Calculations on Zn$_{4}$Hg$_{2}$S$_{3}$Se$_{3}$ in No. 156 with Stillinger-Weber (force field) (remark: without LO-TO splitting) yield a highest zone-center phonon of 448 cm⁻¹.
With PET-OMat-S (machine-learned potential), we obtain for LaNiGe2Sn in I4mm (on the lattice of LaPtGe2Sn) (remark: without LO-TO splitting) a highest zone-center phonon of 192 cm⁻¹.
With PET-OMAD-S (machine-learned potential), we obtain for Al$_{3}$ZnSc$_{2}$ in No. 194 (remark: without LO-TO splitting) a highest zone-center phonon of 439 cm⁻¹.
Experiment gives unstrained LiNbO3 (R-3) a highest zone-centre phonon of 738 cm⁻¹ (powder, Raman scattering). With DFT-PBEsol, we obtain for ferroelectric LiNbO3 in R3c (+0.5% biaxial strain in the (0001) plane) (remark: without LO-TO splitting) a highest zone-center phonon of 875 cm⁻¹.